First-principles data

Formula	Space group	System	Functional	Remark	Result	measured
triclinic Cd2PPbSb3Sn	P1	-	LAK	-	density of states within about 0.4 eV of the Fermi level 0.090 states/eV per atom	-
Ag2FeVS4	Amm2	-	vdW-DF-C09	not the ground state; doubtful: it includes the strain energy of another functional's geometry	formation energy -0.42 eV per atom	-
orthorhombic Al2Ir3Mn3Ta3Tl	Imm2	-2.25% isotropic strain within the (001) plane	r2SCAN+rVV10+SOC	-	energy relative to the unstrained cell 18.50 meV/atom; mean in-plane stress, positive in tension -9.121 GPa	-
CaIrO3-type magnesium metagermanate	-	-	r2SCAN+D3(BJ)-ATM	-	static dielectric constant 19.3	MgGeO3 (Pbca): static permittivity 6.8 (polycrystal, microwave dielectric measurement)
rhombohedral As2BaO11V2	R-3m	same cell size and shape as BaTa2As2O11	r²SCAN	-	lowest optical phonon at the zone centre (negative if imaginary) -580.3 cm⁻¹	-
tetragonal indium monoarsenide	P4/nmm	-	rev-vdW-DF2	-	lowest optical phonon at the zone centre (negative if imaginary) 63.08 cm⁻¹	-
rhombohedral Mg2O6SrTe	R-3	at 10 GPa	GW (G0W0 from HSE06)	-	theoretical smallest direct gap 7.348 eV	-
rhombohedral GaSiTa2	R3m	-	AM05	doubtful: it includes the strain energy of another functional's geometry	formation energy 0.00 eV per atom	-
ramsdellite titanium(IV) oxide	-	at 20 GPa	SCAN+rVV10	-	theoretical band gap 2.32 eV	TiO2 (phase not stated) at ambient pressure: band gap 3.2 eV
monoclinic Al6MoTi4W	C2/m	-	PET-OMAD-S (machine-learned potential)	-	bulk modulus 131 GPa	-
tetragonal CaPdSn	P4/nmm	same cell size and shape as CaNiSn	GGA-PBEsol	-	density of states within about 0.2 eV of the Fermi level 0.598 states/eV per atom	-
orthorhombic Ag3In4ZnZr4	Imm2	-	GGA-PBEsol	-	bulk modulus 109 GPa	-
Sc2Rh2Zn	Immm	-	MS-PBEl	-	density of states within about 0.2 eV of the Fermi level 0.498 states/eV per atom	-
trigonal Al8BaLa3	P3m1	-	TM	-	density of states within about 0.4 eV of the Fermi level 0.609 states/eV per atom	-
tetragonal Be2Cd2STe3	P-4m2	-	MS0	-	volume 25.7 Å³ per atom	-
tetragonal BiCu2LiS4	I-42m	-	PET-MAD-S 1.6 (machine-learned potential)	-	shear modulus (Hill average) 17.60 GPa; Young's modulus (Hill average) 47.54 GPa; elastic constant C11 66.65 GPa; elastic constant C12 42.50 GPa; elastic constant C13 46.69 GPa; elastic constant C33 75.11 GPa	-
tetragonal Mg2N2Zn	I4/mmm	at 16 GPa	GGA-PBEsol	without LO-TO splitting	highest zone-center phonon 784 cm⁻¹	-
Rh2PdGa	I4/mmm	-	r2SCAN+D3(BJ)	-	volume 13.9 Å³ per atom	-
monoclinic C2Si2Ta3V	Pm	-	r²SCAN	-	lattice constant a 5.375 Å; lattice constant b 3.146 Å; lattice constant c 6.445 Å; density 10.60 g/cm³; mean distance to the nearest neighbour 2.209 Å; β of the conventional cell 104.3 °	-
monoclinic PtS2Se2Ti	C2/m	-	rVV10	-	volume 21.5 Å³ per atom	-
trigonal S3SeTaTi	P3m1	-	r2SCAN+rVV10	-	lowest optical phonon at the zone centre (negative if imaginary) 29.08 cm⁻¹	-
Pt2Si	I4/mmm	-	TPSS	-	volume 15.5 Å³ per atom	volume 15.49 Å³/atom (diffraction)
trigonal Ga2MnNi3	P-3m1	(0001)-plane biaxial strain: +1.5%, cell clamped out of plane	r²SCAN	without LO-TO splitting	highest zone-center phonon 259 cm⁻¹	-
Ca3In2As4	C2/m	-	GGA-PBEsol	-	electron effective mass 0.29 electron masses	-